| Compound | Symmetry | Case | Theory | Remark | Result | expt. |
|---|---|---|---|---|---|---|
| rhombohedral Co3 Pd1 Ti4(112̄0) slab | R3̄m, #166 | 6.3 Å film | GGA-PBEsol | - | electronic density of states near the Fermi level (within about 0.2 eV) 0.853 states/eV per atom; spin polarisation near the Fermi level 0.31 %; largest on-site spin moment 0.194 Bohr magnetons | - |
| La3GaO | P4/mmm | - | HSE06 hybrid DFT | doubtful: it includes the strain energy of another functional's geometry | E_form -1.34 eV atom⁻¹ | - |
| tetragonal CsAgCl₂(100) slab | - | 12.4 Å film | PET-OMAD-S (machine-learned potential) | - | E_surf 0.18 J m-2 | - |
| monoclinic Pt2 S10 Sn3 | C2/m, #12 | - | SevenNet-0+D3(BJ) (machine-learned potential) | - | volume 20.5 Å^3/atom | - |
| trigonal Br3 Fr1 Rb2 | P3̄m1, #164 | - | PET-MAD-S 1.6 (machine-learned potential) | - | E_form -2.05 eV atom⁻¹ | - |
| tetragonal Br4 Cs2 I2 Sn1(100) slab | I4/mmm, #139 | 7.9 Å film | HSE06 hybrid DFT | - | theoretical minimum direct energy gap 2.388 eV | Br4 Cs2 I2 Sn1 (alloy, Fm-3m): optical gap = 1.63 eV (film, UV-vis-NIR absorption edge) |
| tetragonal PbTiO3 | P4mm | Cu substituting for Ti, 1 in 8 | r2SCAN meta-GGA | - | cell parameter a 3.822 Å; unit cell dimension c 4.514 Å; ⟨d⟩ from the doped site to its 5 NNs 1.955 Å; relative change in volume per atom -0.427 % | - |
| RuNi3Ge2 | Pmc21 | - | GGA-PBEsol | - | E_form -0.32 eV atom⁻¹ | - |
| monoclinic ordered NbAs₀.₅P₀.₅ | C2, #5 | carbon substituting for arsenic (site 1 of 3), 25% C | r2SCAN meta-GGA | - | cell parameter a 10.53 Å; b-axis lattice constant 11.49 Å; unit cell dimension c 4.746 Å; ⟨d⟩ from the doped site to its 6 NNs 2.438 Å; relative change in volume per atom -4.075 % | - |
| rhombohedral Bi2 Ca1 Sc1(112̄0) slab | R3̄m, #166 | 12.7 Å film | r2SCAN meta-GGA | - | average nearest-neighbour interatomic distance 3.015 Å; separation of the film's two opposite outermost atomic planes 11.75 Å; shortest nearest-neighbor distance 2.846 Å | - |
| MoW2Pt12 | I4/m | - | r2SCAN meta-GGA | - | E_form -0.28 eV atom⁻¹ | - |
| orthorhombic Ga1 N4 P1 Zn2 | Pmn2₁, #31 | - | GGA-PBEsol | - | hole effective mass mh* harmonically averaged over directions 1.042 m0; GH 102.1 GPa; aggregate Young's modulus Y (VRH) 260.5 GPa; highest Γ-point phonon frequency of the simulation cell 901.1 cm⁻¹; ν_VRH 0.275; polycrystalline P-wave velocity 7.638 km s⁻¹ | - |